Calculated properties

Sr2TiBiO6 (P4/mmm), on the lattice of Sr2TiNbO6 | LDA | ⟨dNN⟩: 2.068 Å | ⟨d⟩ from the Bi site to its 6 NNs: 2.035 Å
monoclinic W2Re2S4TeSe3 (Pm), at 1 GPa | PBE+D3(BJ) | mean atomic volume: 18.6 A^3/atom
zinc-blende CdTe (F-43m), on the lattice of HgTe | PBE | calculated bandgap: 0.72 eV; vs experiment: unstrained CdTe (sphalerite, F-43m): band gap = 1.5 eV (at Γ)
orthorhombic SiGe (Imm2), -2.25% biaxial strain in the (100) plane | HSE06@PBE | calculated minimum vertical band gap: 1.475 eV
C15 ScAl2 (Fd-3m) | PW91 (remark: without LO-TO splitting) | highest optical phonon frequency at Γ: 468 cm-1
Cr2IBr5, two-dimensional (2D) nanosheet, +2% biaxial strain in its plane | r2SCAN+rVV10 | magnetization M: 0.75 μ_B/atom
orthorhombic PbO (Pmn2_1), -1.6% biaxial strain in the (010) plane | rev-vdW-DF2 | calculated minimum vertical band gap: 1.737 eV; vs experiment: unstrained PbO (P4/nmm): smallest direct gap = 2.84 eV (300 K, optical absorption)
ZnHgS2 (P3m1) | LDA (remark: doubtful: the gap is so narrow that the bands may be inverted) | orientationally averaged effective hole mass (harmonic average): 0.125 m_0
monoclinic LaY2LuO6 (Pm) | MACE-MPA-0+D3(BJ) (machine-learned potential) | softest optical mode frequency at q = 0 (negative if unstable): 76.91 cm-1
monoclinic Pb6S5Se (C2/m) | PBEsol | mean atomic volume: 26.2 A^3/atom
orthorhombic LiAgGeO3 (Pmm2), -0.5% uniaxial strain along [001] | PBE | mean atomic volume: 14.0 A^3/atom
hexagonal TiO2 (P6_222) | PBEsol | lattice constant a: 5.713 Å | c: 6.275 Å | density: 2.243 g cm⁻³ | ⟨dNN⟩: 1.808 Å; vs experiment: TiO2 (phase not stated): density = 4.2 g/cm³ (300 K)